Computed values

Q: What does r2SCAN meta-GGA give for tetragonal potassium sodium copper oxide KNa2CuO2 (I4mm, no. 107)?
A: The mean atomic volume is 17 Å3/atom.

Q: What does MEAM (force field) give for alpha-Ti (P6_3/mmc, no. 194) (at 5 gigapascals) (remark: without LO-TO splitting)?
A: The top zone-centre optical mode is 277 cm^-1.

Q: What does DFT (PBEsol) give for A15 V3Ir?
A: The electron-phonon resistivity at 300 K is 23 μΩ cm.

Task: estimate the CHGNet 0.3.0 (machine-learned potential) result for GaBNP (P3m1) (+3% biaxial strain in the (0001) plane, other dimensions held).
Answer: E_strain 17.62 meV per atom and mean in-plane stress σ_∥ (positive = tensile) 7.631 GPa

Task: estimate the DFT (PBEsol) result for hcp Cd (P6_3/mmc, no. 194).
Answer: average Fermi velocity 13.49 10⁵ m/s, isotropically averaged Drude plasma energy 7.992 eV, ab-plane unscreened plasma frequency 7.608 eV, intraband plasma frequency ω_p (E ∥ c) 8.711 eV, mean ρ_0 × λ over crystal directions 11.96 10⁻¹⁶ Ω m² and basal-plane ρλ 12.80 10⁻¹⁶ Ω m²

Q: What does DFT (PBEsol) give for face-centered tetragonal In (ε_biax = +1.5% in the (110) plane) (remark: doubtful)?
A: The E_strain is 0.445 meV per atom.

Q: What does PBEsol+D3(BJ) give for AlBPSb (P3m1) (at 12 GPa)?
A: The theoretical band gap is 0.3 eV.

Q: What does DFT (PBEsol) give for tetragonal B2AsN (P-4m2, no. 115)?
A: The mean atomic volume is 9 Å3/atom.

Q: What does AM05 give for B2 AuY (Pm-3m, no. 221) (remark: without LO-TO splitting)?
A: The top zone-centre optical mode is 105 cm^-1.

Task: estimate the DFT (PBEsol) result for rhombohedral AlBNAs (R3m, no. 160) (at 4 gigapascals) (remark: without LO-TO splitting).
Answer: top zone-centre optical mode 891 cm^-1

Q: What does LAK give for rhombohedral sodium titanium selenide NaTiSe2 (R-3m, no. 166)?
A: The total magnetic moment per atom is 0.3 μB/atom.

Task: estimate the DFT-LDA result for YTaS4 (P2/c).
Answer: mean atomic volume 21 Å3/atom

Q: What does DFT (PBEsol) give for calcite CaCO3?
A: The C33 is 86.52 GPa, the C44 is 34.42 GPa, the Hill-averaged Poisson ratio is 0.324, the polycrystalline longitudinal sound velocity is 6.740 km s⁻¹, the transverse acoustic velocity v_T in polycrystalline form is 3.440 km s⁻¹ and the Debye temperature (elastic) is 499.2 K.
When it is measured, the C33 is 84 GPa (calcite), the C44 is 34.2 GPa (calcite, single crystal, 298 K), the Poisson's ratio is 0.316 (calcite), the longitudinal speed of sound is 6.571 km/s (calcite, 298 K, Hill average of single-crystal stiffnesses, ultrasonic pulse), the transverse speed of sound is 3390 m/s (calcite, isotropic average, natural mineral) and the Debye temperature is 495 K (298 K, from elastic constants, sound velocities).

Task: estimate the HSEsol result for zinc blende BeTe (ε_biax = +1.6% in the (001) plane).
Answer: theoretical band gap 2.4 eV
In the lab, unstrained BeTe (zincblende, F-43m) shows a band gap of 2.7 eV.

Task: estimate the DFT (PBEsol) result for hexagonal Na3Sb (P63/mmc) (-2% biaxial strain in the (0001) plane).
Answer: electron effective mass m* 0.07 m0

Q: What does r2SCAN meta-GGA give for Ti2CSn MAX phase (+1% strain applied along the [0001] axis)?
A: The mean atomic volume is 15 Å3/atom.

Q: What does DFT (PBE) give for tetragonal W2RuCu intermetallic (I4/mmm, no. 139)?
A: The heat of formation is 0.3 eV per atom.

Q: What does DFT (PBEsol) give for HfZrN2 (P-6m2)?
A: The lattice constant a is 3.145 Å, the cell parameter along the c axis is 5.416 Å, the density is 10.66 g/cm³ and the avg. NN distance r_NN is 2.260 Å.

Q: What does DFT (PBEsol) give for cubic Cd2AuSn intermetallic (F-43m, no. 216)?
A: The average DOS within approximately ±0.2 eV of the Fermi level is 0.494 states/eV per atom and the average Fermi velocity is 11.26 10⁵ m/s.

Task: estimate the HSE06 hybrid DFT result for zinc-blende ZnSe (F-43m) (-2.4% uniaxial strain along [001], other dimensions held).
Answer: theoretical band gap 2.6 eV
As measured, unstrained ZnSe (F-43m) has a band gap of 2.67 eV (300 K, direct).

Task: estimate the r2SCAN meta-GGA result for A15 V3Sn.
Answer: average DOS within approximately ±0.2 eV of the Fermi level 1.253 states/eV per atom

Q: What does HSE06 hybrid DFT give for trigonal Al2PAs (P3m1, no. 156) (ε_biax = +3.6% in the (0001) plane)?
A: The theoretical E_g (direct) is 2.000 eV.

Task: estimate the DFT (PBEsol) result for O3-NaRhO2 (R-3m, no. 166).
Answer: lattice constant a 3.122 Å, cell parameter along the c axis 15.23 Å, density 6.118 g/cm³, avg. NN distance r_NN 2.138 Å and avg. distance from Na to its 6 NNs 2.372 Å
Experiment gives it a = 3.097, c = 15.527 Å (diffraction).

Task: estimate the DFT (PBEsol) result for hexagonal delafossite ScCuO2.
Answer: lowest ω_opt(Γ) (< 0 if imaginary) 51.30 cm^-1, Tr(κ_L)/3 at room temperature 15.01 W/(m K), lattice thermal conductivity κ_⊥ (normal to c) at room temperature 13.35 W/(m K), c-axis lattice thermal conductivity at room temperature 18.33 W/(m K) and lattice thermal conductivity (κ_xx + κ_yy + κ_zz)/3 at room temperature with one isotope per element 15.20 W/(m K)

Q: What does DFT (PBE) give for the gallium arsenide GaAs (shear strain of +1.5% between the [110] and [001] directions) (remark: doubtful: the gap is so narrow that the bands may be crossed or inverted)?
A: The theoretical E_g (direct) is 0.048 eV.
When unstrained GaAs (cubic, F-43m) is measured, the band gap is 1.42 eV (direct).

Task: estimate the r2SCAN meta-GGA result for NiAs-type ScTe (P63/mmc) (+2.4% uniaxial strain along [0001], other dimensions held) (remark: without LO-TO splitting).
Answer: top zone-centre optical mode 197 cm^-1

Task: estimate the DFT (PBEsol) result for TiSiC2 (P-4m2).
Answer: lowest ω_opt(Γ) (< 0 if imaginary) 256.0 cm^-1

Q: What does DFT (PBEsol) give for the zinc oxide ZnO?
A: The Debye temperature (elastic) is 387.3 K.
As measured, it has a Debye temperature of 440 K (calorimetric, adiabatic calorimetry below 20 K).

Q: What does DFT-LDA give for rutile-type SiO2?
A: The mean atomic volume is 8 Å3/atom.
When it is measured, the volume is 7.76 Å³/atom (diffraction).

Task: estimate the DFT (PBEsol) result for tetragonal Ag2InSn intermetallic (P4/mmm, no. 123).
Answer: average DOS within approximately ±0.2 eV of the Fermi level 0.342 states/eV per atom, average Fermi velocity 11.25 10⁵ m/s, C11 97.51 GPa, C12 63.03 GPa, C13 66.02 GPa and C33 106.7 GPa

Task: estimate the AM05 result for SiOs (Pm-3m).
Answer: mean atomic volume 13 Å3/atom
In the lab, SiOs (P213) shows a volume of 13.22 Å³/atom (diffraction).

Task: estimate the r2SCAN meta-GGA result for trigonal hafnium tungsten molybdenum carbide HfWMoC3 (P3m1, no. 156).
Answer: heat of formation -0.3 eV per atom